Calculated properties

* cobalt scandium oxide (Co2ScO6) (P-31m, #162), fixed Co2BiO6 cell: r²SCAN-L net spin moment 0.33 Bohr magnetons per atom
* zirconium nickel platinum germanide (Zr4NiPt3Ge4) (Pm, #6): PBEsol calculated band gap 0.00 eV
* C6N4 (TCNE) (P2_1/c, #14), +0.8% (010) biaxial strain: PBEsol+D3(BJ) electron band mass 1.52 m_0
* Zn5CdS2Se4 (P1, #1): PET-MAD-S 1.6 (machine-learned potential) volume 22.6 Å³ per atom
* manganese platinum palladium silicide (MnPtPdSi) (F-43m, #216), at a pressure of 4 GPa: CHGNet 0.3.0 (machine-learned potential) volume 14.3 Å³ per atom
* Fe5BSi2 (I4/mcm, #140): r2SCAN single-crystal elastic constant C13 94.05 GPa, single-crystal elastic constant C33 340.6 GPa, single-crystal elastic constant C44 88.65 GPa, maximum site-projected spin moment 2.281 Bohr magnetons, polycrystalline Poisson's ratio ν (Hill average) 0.263, speed of sound (longitudinal, polycrystalline) 6.994 km/s
* SbH4Br (P4/nmm, #129): r²SCAN+D3(BJ) calculated lowest direct bandgap 3.877 eV
* laitakarite (Bi4Se3) (R-3m), +2.4% uniaxial strain along [0001]: vdW-DF3-opt2 volume 30.8 Å³ per atom; vs measured: unstrained Bi4Se3 (R-3m): volume 30.08 Å³/atom (diffraction)
* yttrium rhenium platinum silicide (Y2RePt3Si4) (P-4m2, #115): HSE12s volume 16.9 Å³ per atom
* ZrTaSiGe (Pmmm): MACE-MPA-0 (machine-learned potential) compression modulus 147 GPa
* tantalum cobalt sulfide (TaCoS5) (Cmcm, #63): rVV10 volume 18.6 Å³ per atom
* La2PdCuO6 (R-3), +2% biaxial strain in the (0001) plane: r2SCAN out-of-plane strain normal to (0001) -1.960 %